CaAg3Ga2 (#74) was studied in DFT-r2SCAN, where its volume per atom equals 20 Å3/atom.

Within DFT-PBE, BaVNiAs2 (#129) is found to have a volume per atom of 21 Å3/atom.

Zr3Rh2PtSn3 (#189) was studied in DFT-r2SCAN, where its volume per atom equals 19 Å3/atom.

Within DFT-r2SCAN, LiYNiSi (#216) is found to have a volume per atom of 15 Å3/atom.

CrVMo2O6 (R3) was studied in r2SCAN+U, where its volume per atom equals 11 Å3/atom.

LiGaBO3 (#2) was studied in DFT-HSE06, where its volume per atom equals 12 Å3/atom.

Within DFT-r2SCAN, ThCuAl (P-62m) is found to have a volume per atom of 21 Å3/atom.

Within DFT-r2SCAN, double perovskite Sr2CaWO6 (#14) is found to have a volume per atom of 14 Å3/atom. As measured, it has a volume of 13.84 Å³/atom (293 K, diffraction).

Within DFT-r2SCAN, TaVCoB5 (#63) is found to have a volume per atom of 8 Å3/atom.

Within r2SCAN+rVV10, Na2AgSb (#63) is found to have a volume per atom of 26 Å3/atom. When Na2AgSb (Cmcm) is measured, the volume is 26.50 Å³/atom (diffraction).

ZrNb2O6 (#136) was studied in DFT-PBE, where its volume per atom equals 12 Å3/atom.

Within DFT-PBE, K2BaSn4 (#140) is found to have a volume per atom of 40 Å3/atom.

Within DFT-r2SCAN, ScNiAl (#63) is found to have a volume per atom of 15 Å3/atom.

Within DFT-r2SCAN, W5B4 (#115) is found to have a volume per atom of 11 Å3/atom.

Within r2SCAN+U, KBiTi2O6 (#123) is found to have a volume per atom of 12 Å3/atom.

ScB3C3 (#161) (non-spin-polarized) was studied in DFT-PBE, where its volume per atom equals 8 Å3/atom.

Within DFT-r2SCAN, lead difluoride (#190) is found to have a volume per atom of 16 Å3/atom. In experiments on PbF2 (Fm-3m), the volume is 18.02 Å³/atom (diffraction).

Cs2MgTiS4 (Fddd) was studied in DFT-PBE, where its volume per atom equals 34 Å3/atom.

Within DFT-r2SCAN, Mn7O12 (#12) is found to have a volume per atom of 11 Å3/atom.

Within DFT-PBE, LaRh2Zn2 (#139) is found to have a volume per atom of 19 Å3/atom.

Within r2SCAN+rVV10, Li2MnN2H2 (#46) is found to have a volume per atom of 9 Å3/atom.

Within DFT-PBE, LaHf3N5 (#63) is found to have a volume per atom of 13 Å3/atom.

Within DFT-r2SCAN, CsCuTiSe3 (#36) is found to have a volume per atom of 26 Å3/atom.

Within DFT-r2SCAN, Ca2C3 (#43) is found to have a volume per atom of 15 Å3/atom.

Sr4Lu6O13 (P21/m) was studied in r2SCANh, where its volume per atom equals 15 Å3/atom.

Na10Ba2O7 (#8) was studied in DFT-r2SCAN, where its volume per atom equals 16 Å3/atom.

MgNiH3 (#221) was studied in DFT-PBEsol, where its volume per atom equals 7 Å3/atom.

Within DFT-r2SCAN, Ca3(SO4)2(TeO3) (#1) is found to have a volume per atom of 16 Å3/atom.

Within DFT-r2SCAN, SrEuTe2 (#166) is found to have a volume per atom of 37 Å3/atom.

Within DFT-r2SCAN, CeIr6B5 (P-6) is found to have a volume per atom of 12 Å3/atom.

Within DFT-r2SCAN, Li2Cu2F7 (#9) is found to have a volume per atom of 12 Å3/atom.

Within DFT-r2SCAN, Re2Rh (#63) is found to have a volume per atom of 14 Å3/atom.